Calculated properties

| Compound | Symmetry | Case | Functional | Remark | Result | expt. |
|---|---|---|---|---|---|---|
| MnCdSeTe | R3m | - | DFT (PBEsol) | not the ground state | formation energy per atom -0.24 eV per atom | - |
| 1T-SnSSe | - | - | PBE+D3(BJ) | - | ρ 5.316 g/cm³; nearest-neighbor distance averaged over all atoms 2.640 Å; lattice constant a 3.749 Å; unit-cell edge length c 5.897 Å; mean distance between the tin site and the 6 closest atoms 2.654 Å | - |
| PtNi3Si4 | Pm | -2.4% biaxial strain in the (001) plane, other dimensions held | DFT (PBE) | doubtful: the average over energy may be far from the value at the Fermi level itself, and can even change the other way | average DOS within approximately ±0.4 eV of the Fermi level 0.271 states/eV per atom | - |
| Mo2S3Se | - | sheet | r2SCAN meta-GGA | doubtful: it includes the strain energy of another functional's geometry | formation energy per atom -0.91 eV per atom | - |
| TiMoN2 | P4/mmm | - | DFT (PBEsol) | - | average DOS within approximately ±0.2 eV of the Fermi level 0.598 states/eV per atom; mean Fermi speed 5.259 10⁵ m/s | - |
| tetragonal LaOF | P4/nmm | - | DFT (PBEsol) | - | directionally averaged hole effective mass (harmonic mean) 2.410 m_e | - |
| NbScPb2O6 | Pmm2 | - | r2SCAN meta-GGA | - | computed smallest direct gap 2.753 eV | NbScPb2O6 (alloy, Pm-3m): band gap = 3.2 eV (optical absorption edge) |
| InF3 | R-3c | - | HSE06@PBE | - | computed energy gap 6.35 eV | band gap = 8.2 eV |
| RbLaSi2O6 | P4/mmm | - | DFT (PBE) | - | computed energy gap 2.39 eV | - |
| Ta3NbO10 | Pm | +2% biaxial strain in the (001) plane, other dimensions held | SevenNet-l3i5 (machine-learned potential) | - | energy relative to the unstrained structure 12.30 meV/atom; direction-averaged in-plane stress σip (positive for tension) 6.395 GPa | - |
| MnFe2Co4Ni5 | Pmmm | +1.2% uniaxial strain along [001] | MEAM (force field) | - | energy relative to the unstrained structure 0.842 meV/atom; σ (uniaxial, tension positive) 2.020 GPa | - |
| Ga2CuO4 | Fd-3m | at the lattice parameters of MnGa2O4 | DFT (PBE) | - | nearest-neighbor distance averaged over all atoms 2.029 Å; mean distance between the copper site and the 4 closest atoms 2.026 Å | - |
| MnB4 | Immm | spins alternating (001) planes | DFT-LDA | doubtful | average DOS within approximately ±0.4 eV of the Fermi level 0.217 states/eV per atom | - |
| NbTaCSi | R3m | - | DFT (PBEsol) | - | formation energy per atom -0.47 eV per atom | - |
| MgGd | Pm-3m | on the lattice of MgSc | DFT (PBEsol) | - | average DOS within approximately ±0.2 eV of the Fermi level 0.987 states/eV per atom; mean Fermi speed 3.160 10⁵ m/s; DOS spin polarization near EF -17.28 %; Hill-averaged shear modulus GH 27.44 GPa; Hill-averaged Young's modulus 72.90 GPa; stiffness matrix element C11 79.70 GPa | - |
| Ni2PdPtSi4 | Pm | - | MACE-MPA-0 (machine-learned potential) | - | formation energy per atom -0.53 eV per atom | - |